Calculated properties

crystal & symmetry & functional & cell volume per atom [Å³/atom] & experiment \\
\hline
monoclinic La2Fe4Sb5 & Cm, no. 8 & DFT-r2SCAN & 23.3 & - \\
monoclinic Y6Ge2SbSe3 & C2/m, no. 12 & r²SCAN+rVV10 & 25.5 & - \\
orthorhombic ScPd2Ga2 & Pmmn, no. 59 & DFT-r2SCAN & 16.7 & - \\
tetragonal HoPd2Si2 & I4/mmm, no. 139 & DFT-r2SCAN & 16.8 & volume 17.34 Å³/atom (diffraction) \\
monoclinic Na3Mn2Te4 & C2/c, no. 15 & r²SCAN+rVV10 & 29.2 & - \\
tetragonal LaMg4Ag5 & P4/mmm, no. 123 & DFT-r2SCAN & 19.7 & - \\
tetragonal PdBi4 & P4/nbm, no. 125 & r²SCAN+rVV10 & 27.8 & - \\
rhombohedral CoPdO3 & R-3, no. 148 & r²SCAN+U & 10.5 & - \\
CaRuRhGe2 & I-4m2 & DFT-r2SCAN & 18.0 & - \\
Sc2Ni3IrSi4 & P-4m2 & DFT-r2SCAN & 14.0 & - \\
hexagonal Sc2CuAs2 & P63/mmc, no. 194 & DFT-r2SCAN & 18.2 & - \\
orthorhombic Hf6ZnC4 & Cmcm, no. 63 & DFT-r2SCAN & 14.5 & - \\